DFT results

GeSb2Se4 in I-4m2, No. 119 by PBE+SOC (remark: doubtful: it includes the strain energy of another functional's geometry) → enthalpy of formation -0.1 eV/atom
CdZnSn2O6 in R3, No. 146, R3 ordered phase, 50% dissimilar pairs by MACE-MPA-0 (machine-learned potential) → enthalpy of formation -1.6 eV/atom
Sn3GeO4 in Cm, No. 8 by SevenNet-l3i5 (machine-learned potential) (remark: doubtful: it includes the strain energy of another functional's geometry) → enthalpy of formation -1.1 eV/atom
Zn3InAlO6 in R3m, No. 160 by DFT-PBEsol → enthalpy of formation -1.7 eV/atom
BaHg2Si2S7 in Pc, No. 7 by PW91 (remark: doubtful: it includes the strain energy of another functional's geometry) → enthalpy of formation -0.8 eV/atom
TcO2 in Fm-3m by DFT-PBEsol → enthalpy of formation -1.2 eV/atom [measured: TcO2 (P21/c): formation enthalpy -103.4 kcal/mol (298 K)]
Zr3Si3N8 in Pm, No. 6 by WC → enthalpy of formation -1.4 eV/atom
Fe7PbO12 in C2/m, No. 12 by PBE+U → enthalpy of formation -1.5 eV/atom
CdSb2 in P2_1/m, No. 11 by PET-MAD-S 1.6 (machine-learned potential) → enthalpy of formation 0.1 eV/atom
Ti2TaMoSi4 in Pmm2, No. 25 by vdW-DF-cx → enthalpy of formation -0.4 eV/atom
B5NP4 in R3m, No. 160 by MACE-MPA-0 (machine-learned potential) → enthalpy of formation -0.3 eV/atom
rhombohedral potassium metaniobate by DFT-PBE → enthalpy of formation -2.6 eV/atom [measured: KNbO3 (orthorhombic perovskite, Amm2): formation enthalpy -1336 kJ/mol (powder, 298 K, oxide melt solution calorimetry with thermochemical cycle)]